Computed values

optB88-vdW predicts that the (11-20) surface of CsMnInCl6 (P312) (13.1 Å film) has an electron affinity of 4.18 eV. DD-RSH-CAM predicts that Al on the Mn site in Cl1 H1 Mn1 O1 (Cmc2_1, #36) (1-in-8 replacement) has a calculated widest gap near the Fermi level of 4.213 eV, a calculated gap between filled and empty levels of 1.121 eV, a net spin moment of the cell of 4 μB and a largest spin moment on one atom of 4.527 μB. DFT-r2SCAN predicts that ordered Cd0.6Hg0.4Se0.2S0.8 (Imm2, #44) has a mean electron effective mass of 0.08 m_e. HISS gives F substituting for O (site 3 of 6) in CuI2O6 (P21) (1 in 24) a calculated gap between filled and empty levels of 0.888 eV, a net spin moment of the cell of 3 μB and a largest spin moment on one atom of 0.825 μB. DFT-HSE06 gives Ge3 Ti4 W1 (C2/c, #15) a density of states within about 0.4 eV of the Fermi level of 0.433 states/eV per atom. DFT-HSE06 gives the (10-10) facet of S3 Sc2 Y1 (P-3m1, #164) (6.4 Å thick layer) a work function of 3.76 eV. r2SCAN+D3(BJ) gives Al substituting for Si in 1T-SiTe2 (P-3m1) (11.1% Al) a lattice constant a of 3.774 Å, a lattice constant c of 6.765 Å, a mean distance from the doped site to its 6 nearest neighbours of 2.759 Å and a change in volume per atom of 0.000 %. DFT-HSE06 predicts that the (100) surface of AgInSe2 (Pna21) (3.7 Å film) has a calculated smallest direct gap of 3.011 eV. In the lab, bulk AgInSe2 (I-42d) shows a band gap of 1.19 eV (optical transmission edge). MACE-MPA-0 (machine-learned potential) gives Zr3PdAu2Zn3 (P-62m) an elastic constant C44 of 51.07 GPa, a Poisson's ratio (Hill average) of 0.365, a longitudinal speed of sound in a polycrystal of 4.073 km/s, a transverse speed of sound in a polycrystal of 1.879 km/s and an elastic Debye temperature of 239.8 K. HISS+SOC gives As1 Na1 Sr1 (F-43m, #216) a calculated smallest direct gap of 2.326 eV. DFT-PBEsol predicts that Ni5 Pd1 Sc1 Ti1 (P4/mmm, #123) has a density of states within about 0.4 eV of the Fermi level of 0.792 states/eV per atom and an energy of mixing from ScTiPd6 and ScTiNi6 in the P4/mmm structure of 39.27 meV/atom. DFT (LDA) predicts that Co1 Ni4 Pt5 (P4/mmm, #123) has a density of states within about 0.4 eV of the Fermi level of 1.552 states/eV per atom, a spin polarisation near the Fermi level of -25.01 % and a largest spin moment on one atom of 1.783 μB. MACE-MPA-0 (machine-learned potential) gives Cs2Rb2K4Pd3PtTe8 (P1) a bulk modulus of 21 GPa. DFT-r2SCAN gives the neutral Pb vacancy (site 4 of 4) in Pb4 S6 Se1 Sn3 (Cm, #8) (calculated in a cell of 42 atoms) a mean outward shift of the defect site's first shell of neighbours of 0.152 Å and a largest shift of a host atom of 0.266 Å. DFT-r2SCAN gives Au2 Sc3 Zn4 (C2/m, #12) a density of states within about 0.4 eV of the Fermi level of 0.531 states/eV per atom. DFT-r2SCAN predicts that Cl on the Se site in a sheet of Mo1 S1 Se1 (1-in-12 replacement) has a lattice constant a of 3.256 Å, a lattice constant b of 5.644 Å, a height between the outermost atoms of 3.330 Å, a mean distance from the doped site to its 3 nearest neighbours of 2.491 Å and a change in area per atom of 0.515 %. r2SCAN+rVV10 predicts that the neutral Ag vacancy in ordered Mg2.5Zn0.5Ag (Pbam, #55) (calculated in a cell of 32 atoms) has a density of states within about 0.4 eV of the Fermi level of 0.280 states/eV per atom. DFT-PBEsol gives the (11-20) facet of ordered AlP0.5As0.5 (P-6m2, #187) (5.5 Å thick layer) (remark: doubtful) a work function of 5.44 eV. DFT-HSE06 gives Mn3 Ni1 Si4 Y2 (P-4m2, #115) a net magnetic moment of 1.18 μB/atom. DFT-r2SCAN gives the (100) facet of Ag1 F6 V1 (C2/m, #12) (11.8 Å thick layer) (remark: doubtful: it includes the strain energy of another functional's geometry) a surface energy of 0.13 J/m2. PET-MAD-S 1.6 (machine-learned potential) predicts that CsRbPdS2 (Imm2) (remark: without LO-TO splitting) has a highest zone-center phonon frequency of 316 cm-1. DFT-PBEsol predicts that neutral Au on the Pd site in Au1 Pd2 Sn4 (R-3m, #166) (28-atom supercell, referenced to the pure elements) has a formation energy of 0.81 eV. HSEsol predicts that Ge1 Hf1 Ir1 (Pnma, #62) has a calculated band gap of 0.00 eV. In the lab, it shows a band gap of 0 eV (a metal, no gap). DFT-HSE06 predicts that a neutral Rh vacancy in ScRhZn4 (F-43m) (24-atom cell) has a calculated gap between filled and empty levels of 0.000 eV.